Computed values

Compound; Symmetry; System; Functional; Remark; Result; experiment
ZnGa2GeN4; Pm; -; r²SCAN; -; low-frequency dielectric constant 10.3; -
ThNa2As2; P-3m1, no. 164; ε_biax = +2.4% in the (11-20) plane, all other strains zero; WC; -; calculated direct band gap 1.459 eV; -
AgCa4; I4/m, no. 87; -; r²SCAN; -; lowest ω_opt(Γ) (< 0 if imaginary) 69.26 cm^-1; -
downeyite (SeO2); -; -; DFT-LDA; -; average volume per atom 13.6 Å3/atom; volume = 14.58 Å³/atom (139 K, diffraction)
Mo2Cr2ZrHf; Imm2, no. 44; -; SG4; -; "DOS near E_F (about ±0.4 eV) 0.717 states/eV per atom; ΔE_mix vs. F-43m HfZrCr4 and F-43m HfZrMo4 20.31 meV/atom"; -
Ru3Ni2; R-3m, no. 166; -; MACE-MPA-0 (machine-learned potential); -; "elastic stiffness c44 105.8 GPa; Poisson's ratio (Voigt–Reuss–Hill average) 0.286; longitudinal sound speed in the polycrystalline material 6.178 km/s; v_t (polycrystal) 3.385 km/s; Θ_D (elastic) 479.2 K"; -
AlYLaCd; F-43m, no. 216; -; HISS; without LO-TO splitting; maximum zone-center phonon frequency (no LO-TO splitting) 208 cm^-1; -
Al2InScN4; P2/m, no. 10; pressure: 6 GPa; GGA-PBEsol; -; average volume per atom 9.8 Å3/atom; -
Ta2Mo3VC3; P3m1; -; HSE; -; ΔH_f -0.40 eV per atom; -
MoTiV2Si4; Pm, no. 6; -; DFT-LDA; doubtful: it includes the strain energy of another functional's geometry; ΔH_f -0.50 eV per atom; -
Al2AsSb; P-4m2; +1.2% biaxial strain in the (001) plane; r²SCAN; without LO-TO splitting; maximum zone-center phonon frequency (no LO-TO splitting) 357 cm^-1; -
ZrNiO3; R-3, no. 148; biaxial ε_∥ = +1.5%, (10-10) plane; PBEsol+SOC; -; "maximum atom-resolved spin moment 1.551 Bohr magnetons; maximum magnitude of the site-projected orbital moment 0.161 Bohr magnetons"; -